VZnCd2Pb3 (C2/m) was studied in r2SCAN (remark: not the ground state), where its V/N equals 25 A^3/atom. MnP-type nickel monogermanide was studied in PET-OMAD-S (machine-learned potential), where its V/N equals 13 A^3/atom. In experiments on it, the volume is 13.40 Å³/atom (diffraction). Mo2WVSe5Te3 (No. 6) (pressurized to 3 GPa) was studied in rev-vdW-DF2, where its V/N equals 21 A^3/atom. Within r2SCAN+D3(BJ), ordered In0.5Ga0.5S (No. 156) is found to have a V/N of 24 A^3/atom. MnCoB2 (No. 26) (pressurized to 6 GPa) was studied in HSE06 (remark: doubtful: the cell isn't fully relaxed), where its V/N equals 8 A^3/atom. Within PBEsol, AlN (aluminium nitride) (No. 216) (pressurized to 12 GPa) is found to have a V/N of 10 A^3/atom. Measurements on AlN (P63mc) at ambient pressure find a volume of 10.43 Å³/atom (diffraction). Within r2SCAN, Ti2CoCu (No. 123) (remark: doubtful) is found to have a V/N of 14 A^3/atom. PbS (lead sulphide) (No. 139) was studied in LDA, where its V/N equals 25 A^3/atom. Experimentally, PbS (Fm-3m) has a volume of 25.91 Å³/atom (150 K, diffraction). Within r2SCAN, AlB3P3As (No. 8) is found to have a V/N of 14 A^3/atom. RbCdCO3H (No. 187) was studied in SevenNet-0+D3(BJ) (machine-learned potential), where its V/N equals 15 A^3/atom. Within r2SCAN+rVV10, TiPt2S6 (No. 162) is found to have a V/N of 20 A^3/atom. B2 CuZn was studied in r2SCAN, where its V/N equals 13 A^3/atom. Experiment gives it a volume of 12.77 Å³/atom (diffraction). Os6BSi2 (P-62m) was studied in PBEsol, where its V/N equals 13 A^3/atom. Within PET-OMAD-S (machine-learned potential), CaC2 (I4/mmm) (-1.2% biaxial strain in the (110) plane) is found to have a V/N of 15 A^3/atom. When unstrained CaC2 (P-1) is measured, the volume is 16.32 Å³/atom (diffraction). Within r2SCAN, VWB4 (No. 47) (ε_[100] = -1%, uniaxial) is found to have a V/N of 8 A^3/atom. Within PET-MAD-S 1.6 (machine-learned potential), Zn6Se5Te (P-3m1) is found to have a V/N of 20 A^3/atom. WInO4 (P-3m1) was studied in PET-OMat-S (machine-learned potential), where its V/N equals 19 A^3/atom. Ta3Pd (No. 65) (pressurized to 12 GPa) was studied in EAM (force field) (remark: doubtful: it relaxed to a cell whose proportions differ from the given one's by over 8%), where its V/N equals 17 A^3/atom. S (sulphur) (No. 20) was studied in rev-vdW-DF2, where its V/N equals 24 A^3/atom. In the lab, S (Fddd) shows a volume of 25.32 Å³/atom (diffraction). V3Se4 (P-1) (+0.75% uniaxial strain along [001]) was studied in PET-OMat-S (machine-learned potential), where its V/N equals 18 A^3/atom. Measurements on unstrained V3Se4 (C2/m) find a volume of 18.24 Å³/atom (diffraction). Within rVV10, C5H6N2O5 (No. 2) (pressurized to 1 GPa) is found to have a V/N of 9 A^3/atom. Experimentally, C5H6N2O5 (P-1) at ambient pressure has a volume of 9.51 Å³/atom (298 K, diffraction). Within PBEsol, In3Ga4AlP8 (No. 6) is found to have a V/N of 22 A^3/atom. Within LDA, Cu2CdSiTe4 (No. 39) is found to have a V/N of 27 A^3/atom. C14H18Br2N2Pd (No. 2) was studied in r2SCAN+D3(BJ), where its V/N equals 10 A^3/atom. When it is measured, the volume is 10.39 Å³/atom (100 K, diffraction).